Calculated properties

DFT (PBEsol) run on K5Sr2As3 (space group #139) finished: compression modulus = 20 GPa
DFT (PBEsol) run on CoCuGeSi (space group Pmc21) finished: lattice constant a = 3.402 Å, unit-cell parameter b = 5.722 Å, length of lattice vector c = 5.283 Å, ρ_calc = 7.206 g/cm^3, mean NN distance = 2.303 Å, minimum atomic pair distance r_min = 2.243 Å
hybrid DFT (HSE06) run on Ge3SSeTe(11-20) slab (space group #156), 5.9 Å thick film finished: IP = 4.87 eV
DFT (r2SCAN) run on Pd3P2S8 (space group #164), nanosheet, N = 2 layers finished: IP = 6.61 eV
DFT (PBEsol) run on ScV4N5(101) slab (space group #123), 5.6 Å thick film (remark: doubtful: the cells may differ in a second way, such as a distortion that only some of them made, so their differences needn't come from the stated change) finished: E_vac − E_F = 3.05 eV
DFT (PBEsol) run on Li2AgNbS4 (space group #111) finished: volume = 26.6 Å3/atom
PBE+D3(BJ) run on Sn3SSe5 (space group #8) finished: calculated energy band gap = 0.46 eV [measured: Sn3SSe5 (alloy, P-3m1): optical gap = 1.41 eV (300 K, piezoreflectance)]
DFT (PBE) run on Nb4C3(11-20) slab (space group #160), 6.2 Å thick film finished: calculated energy band gap = 0.00 eV
DFT (PBE) run on Mn2CdSi(110) slab (space group #123), 7.7 Å thick film finished: magnetic moment = 1.27 μB per atom
HSE06@PBE run on InSe (space group #160), nanosheet, N = 3 layers finished: EA = 4.44 eV [measured: InSe (layered, R3m): electron affinity = 4.45 eV (few layers)]
DFT (PBEsol) run on NaBiS2(100) slab (space group #43), 9.9 Å thick film finished: IP = 4.78 eV
r²SCAN+D3(BJ)-ATM run on ThHf2O6 (space group #162), neutral Hf self-interstitial (Hf_i), 27-atom supercell finished: total magnetic moment per cell = 2 μ_B, maximum spin magnetic moment on a single atom = 0.351 μ_B
PBE+D4 run on Bi3SbS2Te4(010) slab (space group #8), 4.2 Å thick film finished: IP = 4.66 eV
DFT (r2SCAN) run on Y3AlO6 (space group #146) finished: m_e* = 0.62 m0
DFT (PBEsol) run on rock-salt CsCl finished: volume = 41.1 Å3/atom [measured: volume = 43.24 Å³/atom (diffraction)]
DFT-LDA run on NbWSe2Te2 (space group #156), As dopant on a Se site (As_Se) (next to 3 Nb), doped with 12.5% arsenic (remark: doubtful: the average over energy may be far from the value at the Fermi level itself, and can even change the other way) finished: average DOS within approximately ±0.4 eV of the Fermi level = 0.470 states/eV per atom